DFT results

KSb(BF₄)F₃ (P6₃, no. 173) / PBE / ρ 2.63 g/cm^3 / cohesive energy Ec 4.50 eV/atom
Tl₃Mn₂As₂F₁₃ (C2/m, no. 12) / r2SCAN+U / heat of formation -2.38 eV/atom
LiEuGaF₆ (P312, no. 149) / r2SCAN+rVV10 (remark: the magnetic order is undecided) / net magnetic moment μ 0.78 μ_B/atom
FePdSb₄ (P2/m, no. 10) / r2SCAN / cell volume per atom 22.1 Å3/atom
Ba₂Eu₂Hf₃O₁₀ (I4/mmm, no. 139) / PBE / net magnetic moment μ 0.82 μ_B/atom
FeCH₃PO₃·H₂O (Pc, no. 7) / r2SCAN+rVV10 / heat of formation -1.16 eV/atom
W8Os2C7 (R-3m) / r2SCAN / heat of formation -0.09 eV/atom
Lu4Bi2O9 (C2/m) / HSE06 / calculated Eg^dir 4.18 eV
Cs₂HgNiCl₆ (I4/mmm, no. 139) / r2SCAN / maximum magnetic moment on an individual atom 1.56 Bohr magnetons / magnetization 0.00 T / energy by which FM order is favored over the best competing order -61 meV per magnetic atom
MoF₃ (molybdenum trifluoride) (R3̄c, no. 167) / HSE06 / maximum magnetic moment on an individual atom 1.71 Bohr magnetons / magnetization 0.00 T; vs experiment: ordered moment = 3 μB (distorted ReO3 type, for Mo)
RbCuS (P6₃/mmc, no. 194), gap: HSE06, wavelength: 589, thickness: 500 / r2SCAN+rVV10 with independent particles and HSE06's gap / independent-particle electronic dielectric constant 5.18
AgBiTe2 (R-3m) / rev-vdW-DF2 / net magnetic moment μ 0.00 μ_B/atom
Na₂MnRuO₄ (C2/m, no. 12) / r2SCAN+U / cell volume per atom 11.1 Å3/atom
Cs₂ZrF₆ (cesium hexafluorozirconate) (Fm3̄m, no. 225) / r2SCAN0 / net magnetic moment μ 0.00 μ_B/atom
YScSi₂ (Amm2, no. 38) / r2SCAN / net magnetic moment μ 0.00 μ_B/atom
YPt4Be4 (P4/nmm) / PBEsol / calculated electronic band gap 0.00 eV
Cs₂VCl₅ (P4/mmm, no. 123), double counting: following, kelvin: 600 / PBEsol+DMFT at 600 K / magnetic-ion contribution to the states at the poorer edge of that gap 82 %
MgZnSn (F4̄3m, no. 216) / r2SCAN / heat of formation -0.12 eV/atom
BaSrRu2O6 (Pmma) / r2SCAN / cell volume per atom 12.6 Å3/atom
KAgH₂ (I4/mcm, no. 140) / r2SCAN+rVV10 / heat of formation -0.11 eV/atom
CaMnO₄ (I4₁/amd, no. 141) / r2SCAN / heat of formation -2.15 eV/atom
Cr₂TaNbO₈ (P2, no. 3) / r2SCAN / ρ 6.57 g/cm^3 / cohesive energy Ec 6.45 eV/atom
KCo₂Te₂ (I4/mmm, no. 139) / PBE / ρ 5.68 g/cm^3 / energy above the lowest-energy combination of other phases 129 meV per atom / cohesive energy Ec 3.42 eV/atom / density of states at the Fermi level 0.75 per eV per atom
LaCoO₃ (lanthanum cobaltite) (P1̄, no. 2) / r2SCAN+U / heat of formation -2.55 eV/atom; vs experiment: LaCoO3 (R-3c): formation enthalpy = -1232 kJ/mol (powder, 298.15 K, acid solution calorimetry)